Simulation summary

When rhombohedral La6Al7 (R-3m) is calculated with r2SCAN+rVV10, the volume is 25 Å³/atom. When monoclinic Nb2S5 (C2/c) is calculated with PET-OMAD-S (machine-learned potential), the volume is 20 Å³/atom. We ran SevenNet-l3i5 (machine-learned potential) on BaAgF5 (P-1) and found that its volume is 17 Å³/atom. We ran r2SCAN meta-GGA on GaInAsSb (P2/m) and found that its volume is 29 Å³/atom. We ran MACE-MPA-0 (machine-learned potential) on hexagonal Ba2Al (P-62m) and found that its volume is 43 Å³/atom. When monoclinic AgBS2 (C2/c) is calculated with DFT (PBEsol), the volume is 19 Å³/atom. When monoclinic ordered Ag2Al0.25Ga0.75 (Cm) is calculated with r2SCAN meta-GGA, the volume is 17 Å³/atom. When rhombohedral Ge3C (R-3m) is calculated with r2SCAN+D3(BJ)-ATM, the volume is 17 Å³/atom. We ran r2SCAN meta-GGA on monoclinic Mg2BeHg9S6Te6 (Cm) and found that its volume is 29 Å³/atom. When rhombohedral RhPt2Zn (R-3m) is calculated with r2SCAN meta-GGA, the volume is 15 Å³/atom. When orthorhombic Hf5Zn (Cmmm) is calculated with PET-OMat-S (machine-learned potential), the volume is 21 Å³/atom. When IrCoGeO6 (P-31m) is calculated with MACE-MPA-0 (machine-learned potential), the volume is 10 Å³/atom. When tetragonal PuIn (P4/mmm) is calculated with r2SCAN meta-GGA, the volume is 26 Å³/atom. When monoclinic YInGaN3 (P21) is calculated with r2SCAN meta-GGA, the volume is 15 Å³/atom. When tetragonal Cu8As (I4/mmm) is calculated with MACE-MPA-0 (machine-learned potential), the volume is 12 Å³/atom. We ran r2SCAN meta-GGA on tetragonal K4OBr2 (I4/mmm) and found that its volume is 31 Å³/atom. When K4OBr2 (I4/mmm) is measured, the volume is 31.25 Å³/atom (diffraction).